First-principles data

BiSeI (P21/m), point defect S_I, 1 out of 8 by DFT-LDA → calculated widest band gap in the vicinity of the Fermi level 1.187 eV, calculated occupied-unoccupied gap 0.000 eV; vs experiment: undoped BiSeI (Pnma): band gap = 1.31 eV (single crystal, optical measurement)
RbKMgH4 (I4mm), neutral Rb-on-K antisite defect, simulation box of 63 atoms by DFT-LDA → calculated widest band gap in the vicinity of the Fermi level 2.986 eV, calculated occupied-unoccupied gap 2.986 eV
AgIn2Po3At (P1), Al substituting for In (next to 4 Po), 1 in 8 by HSE06 hybrid DFT → calculated widest band gap in the vicinity of the Fermi level 0.437 eV, calculated occupied-unoccupied gap 0.437 eV
AlLiRb2H6 (P-3m1) by B3PW91 → calculated widest band gap in the vicinity of the Fermi level 4.022 eV, calculated occupied-unoccupied gap 4.022 eV
ZnLaF5 (C2/c), point defect v_La^{0}, periodic cell with 28 atoms by HSE06 hybrid DFT → calculated widest band gap in the vicinity of the Fermi level 6.530 eV, total magnetic moment per cell 3 Bohr magnetons, maximum atom-resolved spin moment 0.452 Bohr magnetons
CoHgC4N4S4 (I-4) by HSE06 hybrid DFT → calculated widest band gap in the vicinity of the Fermi level 3.381 eV, calculated occupied-unoccupied gap 3.381 eV, maximum atom-resolved spin moment 2.662 Bohr magnetons
pyrochlore Sn2Lu2O7 by HSE06 hybrid DFT → calculated widest band gap in the vicinity of the Fermi level 4.419 eV, calculated occupied-unoccupied gap 4.419 eV
Pb2MgSe3 (P-3m1) by HSE06 hybrid DFT → calculated widest band gap in the vicinity of the Fermi level 0.644 eV, calculated occupied-unoccupied gap 0.644 eV